First-principles data

compound & space group & system & theory & result & measured \\
\hline
wurtzite ZnO & P63mc & - & BLYP & unit cell dimension a 3.312 Å; lattice parameter c 5.358 Å & a = 3.249, c = 5.204 Å (293 K, diffraction) \\
RhSi & P2$_{1}$/c & - & r2SCAN meta-GGA & atomic volume 13 Å³/atom & volume = 13.04 Å³/atom (diffraction) \\
Tl3AsSe3 & R3m & - & r2SCAN meta-GGA & G$_{iso}$ 5.15 GPa; isotropic Young's modulus 14.2 GPa; effective isotropic Poisson ratio 0.373; elastic constant C$_{11}$ 24.5 GPa; elastic constant C$_{12}$ 14.9 GPa; elastic constant C$_{44}$ 6.3 GPa & C11 = 33.9 GPa (acoustic velocity), C44 = 8.15 GPa (acoustic velocity) \\
akimotoite (MgSiO3) & R-3 & - & optB88-vdW & elastic constant C$_{33}$ 349 GPa; elastic constant C$_{44}$ 99.9 GPa; elastic constant C$_{66}$ 144 GPa & C33 = 382 GPa (ilmenite structure, 298 K), C44 = 106 GPa (ilmenite, single crystal), C66 = 152 GPa (ilmenite, single crystal) \\
Cs$_{2}$Sb & Pnma & - & MS2 & unit cell dimension a 16.444 Å; cell parameter along the b axis 6.460 Å; lattice parameter c 11.146 Å & a = 15.985, b = 6.319, c = 10.995 Å (diffraction, on the paper's own axes) \\
benitoite-type BaTiSi$_{3}$O$_{9}$ & - & - & vdW-DF-cx & elastic constant C$_{33}$ 212 GPa; elastic constant C$_{44}$ 54.5 GPa; elastic constant C$_{66}$ 59.3 GPa & - \\
monoclinic ZnAs$_{2}$ & - & - & r2SCAN+rVV10 & ΔH$_{f}$ -0.2 eV/atom & formation enthalpy = -73.61 kJ/mol (emf of a molten-salt cell) \\
B2 RuGa & - & - & GGA-PBEsol & ΔH$_{f}$ -0.3 eV/atom & formation enthalpy = -70.8 kJ/mol (powder, high-temperature direct synthesis calorimetry) \\
Hg$_{2}$SO$_{4}$ & P2/c & on the r2SCAN+rVV10 structure & RPA & ΔH$_{f}$ -1.0 eV/atom & formation enthalpy = -743.1 kJ/mol (monoclinic, 298 K) \\
CuAl2-type Zr$_{2}$Ni & - & - & r2SCAN0 & ΔH$_{f}$ -0.2 eV/atom & formation enthalpy = -93.5 kJ/mol (by direct synthesis calorimetry) \\
pyrite-type MnTe2 & Pa-3 & - & SCAN & ΔH$_{f}$ -0.3 eV/atom & formation enthalpy = -125.6 kJ/mol \\
BaGa2Ge2O8 & P21/c & - & HSE06+D3 & electronic contribution to the dielectric constant 2.77 & - \\